First-principles data

When monoclinic Mn$_{2}$Pd$_{3}$Ni [C2/m, #12] (-1.6% uniaxial deformation along [010]) is calculated with AM05, the DOS within ~0.2 eV of E$_{F}$ is 0.690 states/eV per atom, the spin polarization around the Fermi energy is -30.57 % and the highest spin moment of any atom is 3.927 μ_B.
Experiment gives NiSe2 (Pa-3) a volume of 17.65 Å³/atom (diffraction). When cubic NiSe$_{2}$ (nickel diselenide) [Pa-3, #205] is calculated with DFT-LDA, the V/N is 16.2 Å³/atom.
Measurements on Mg2Ga (P-62c) at ambient pressure find a volume of 20.15 Å³/atom (diffraction). We ran PET-OMat-S (machine-learned potential) on hexagonal Mg$_{2}$Ga [P-62c, #190] (at a pressure of 4 GPa) and found that its V/N is 18.7 Å³/atom.
When orthorhombic NaBa$_{2}$Sr$_{2}$B$_{3}$N$_{6}$ [Fmmm, #69] is calculated with LMBJ, the directionally averaged hole effective mass (harmonic mean) is 0.911 mₑ.